DFT results

- LiTa2B2N2 (R-3m): optB86b-vdW ρ_calc 10.09 g/cm^3, formation energy with respect to competing phases 160 meV atom⁻¹, density of states at the Fermi level 0.29 per eV per atom
- trigonal TiBe2C2 (P-3m1, no. 164): r2SCAN formation energy from the elements -0.5 eV per atom
- MgAuZn2 (F-43m): r2SCAN current spin polarization P (majority minus minority) 0.00 %, minimum plasma frequency over all directions 8.81 eV, ħω_p (largest principal component) 8.81 eV, resistivity–mean free path product 9.1 10⁻¹⁶ Ω m², resistivity–mean free path product along the most favorable axis 9.1 10⁻¹⁶ Ω m², ρλ along the worst axis 9.1 10⁻¹⁶ Ω m²
- tetragonal ordered BeTe0.75S0.25 (I-42m, no. 121): r2SCAN+rVV10 magnetic moment 0.0 μ_B/atom
- hexagonal RaGeO3 (P6_3/mmc, no. 194): HSEsol theoretical E_gap 5.4 eV
- tetragonal ZnZr2WO8 (I-42m, no. 121), (103) surface plane: PBEsol (remark: perhaps lowered by a distortion) surface energy σ 0.9 J/m²
- rhombohedral PbGeTeSe (R3m, no. 160): r2SCAN+rVV10 mean atomic volume 28 A^3/atom
- RbAuZn (P-3m1), spin-orbit: if heavy: the Boltzmann equation for a metal (r2SCAN, scaled by Ziman's formula, with PBEsol's spin-orbit correction) r2SCAN Ziman electron-phonon resistivity at 77 K, SOC-corrected where applicable 8.42 uOhm cm
- orthorhombic Hf4Ta8BiSb2As (Pmm2, no. 25), NM calculation: r2SCAN formation energy from the elements -0.3 eV per atom
- orthorhombic TlTaS3 (Pnma, no. 62), (001) surface plane: r2SCAN+rVV10 ionisation energy 5.7 eV
- tetragonal AgCuHgSiTe4 (I-4, no. 82), temperature: 600, bands: hse06, carriers: holes, doping: 19: r2SCAN's bands fitted to HSE06's (with spin-orbit coupling) band gap used in the calculation (HSE06 with spin-orbit coupling) 0.90 eV
- monoclinic BiNiO3 (P2_1/c, no. 14): r2SCAN magnetic moment 0.0 μ_B/atom
- ZnBr2 (Ibam): HSE06+D3 mean atomic volume 30 A^3/atom [measured: ZnBr2 (I41/acd): volume = 29.42 Å³/atom (diffraction)]
- orthorhombic Cs2NiO4 (Pnma, no. 62): r2SCAN+U ρ_calc 4.45 g/cm^3, formation energy with respect to competing phases 288 meV atom⁻¹
- cubic Lu3HfN4 (Pm-3m, no. 221): r2SCAN B0 213 GPa
- α-Zn3P2, (101) surface plane: r2SCAN ionisation energy 4.6 eV
- PbTeO3 (P41): r2SCAN, from the elastic constants longitudinal elastic wave velocity of the polycrystalline aggregate 2.94 km s⁻¹, polycrystalline transverse sound velocity 1.69 km s⁻¹, elastic Debye temperature 213 K
- triclinic La4Gd4Cu4ZrTiO20 (P-1, no. 2): r2SCAN+U, with HSE06's ε∞ maximum phonon frequency ω_max at Γ (with NAC) 764 cm-1, highest principal index of refraction 2.23
- trigonal NaZn2Bi2 (P-3m1, no. 164): r2SCAN+rVV10 ρ_calc 7.15 g/cm^3, formation energy with respect to competing phases 61 meV atom⁻¹, cohesive energy 2.03 eV per atom, density of states at the Fermi level 0.33 per eV per atom
- LiGaGe2N4 (Pc), (010) surface: r2SCAN surface energy σ 1.8 J/m²
- cubic BaTaO3 (Pm-3m, no. 221): r2SCAN+rVV10 magnetic moment 0.0 μ_B/atom
- orthorhombic MgAlSiP3 (C222, no. 21): r2SCAN ρ_calc 2.30 g/cm^3, formation energy with respect to competing phases 58 meV atom⁻¹, cohesive energy 3.90 eV per atom
- monoclinic TaO(PO4) (Cc, no. 9): r2SCAN theoretical E_gap 4.2 eV
- Mg2CdSb6 (I4122): r2SCAN+rVV10 magnetic moment 0.0 μ_B/atom
- cubic Nb4C3N (Pm-3m, no. 221): linear response in PBEsol λ 1.27
- orthorhombic NdNiGe2 (Cmcm, no. 63): r2SCAN current spin polarization P (majority minus minority) 0.00 %, minimum plasma frequency over all directions 3.43 eV, ħω_p (largest principal component) 4.81 eV, resistivity–mean free path product 15.8 10⁻¹⁶ Ω m², resistivity–mean free path product along the most favorable axis 13.5 10⁻¹⁶ Ω m², ρλ along the worst axis 22.7 10⁻¹⁶ Ω m²
- trigonal CdRe2O8 (P-3m1, no. 164): r2SCAN+rVV10 formation energy from the elements -1.7 eV per atom
- cubic HfIrAs (F-43m, no. 216), temperature: 300, mass of: As, mass: 28.1: Boltzmann equation in PET-MAD, on a structure that the potential relaxed and DFT didn't, with As's mass set to 28.1 average lattice thermal conductivity at 300 K from the Boltzmann transport equation (machine-learned potential, mass of one element changed) 18.70 W/(m K), lattice thermal conductivity along the most conductive direction at 300 K from the Boltzmann transport equation (machine-learned potential, atomic mass of one element changed) 18.70 W/(m K), smallest principal value of the MLIP-based BTE lattice thermal conductivity tensor at 300 K with the mass of one element artificially altered 18.70 W/(m K), ratio of κph along the most conductive direction to that along the least conductive at 300 K with one element assigned a different mass (Boltzmann transport, ML force field) 1.00, average isotopically pure lattice thermal conductivity at 300 K (BTE, machine-learning potential, atomic mass of one element changed) 18.81 W/(m K), MLIP-BTE average phonon linewidth normalized by frequency at 300 K with mass substitution on one element 0.46 %
- cubic LaMg3 (Fm-3m, no. 225): linear response in r2SCAN electron-phonon coupling constant λ (r2SCAN) 0.29
- monoclinic Li2BaW2O8 (P2_1/c, no. 14): r2SCAN magnetic moment 0.0 μ_B/atom
- orthorhombic ordered W0.5Mo0.5S2 (Pmma, no. 51): r2SCAN+D4 B0 56 GPa
- tetragonal CuBO2 (I-4m2, no. 119), temperature: 300: Boltzmann equation in r2SCAN average κL at 300 K (BTE, r2SCAN) 99.29 W/(m K), κ_lat along the lowest-conductivity axis (T = 300 K, r²SCAN) 59.5 W/(m K), ratio of maximum to minimum directional lattice thermal conductivity at 300 K from the Boltzmann transport equation with the r2SCAN functional 2.00, average relative linewidth ⟨Γ/ω⟩ at 300 K from the r2SCAN phonon Boltzmann equation 0.65 %, relative coherence contribution to the lattice thermal conductivity at 300 K (BTE, r2SCAN) 0.31 %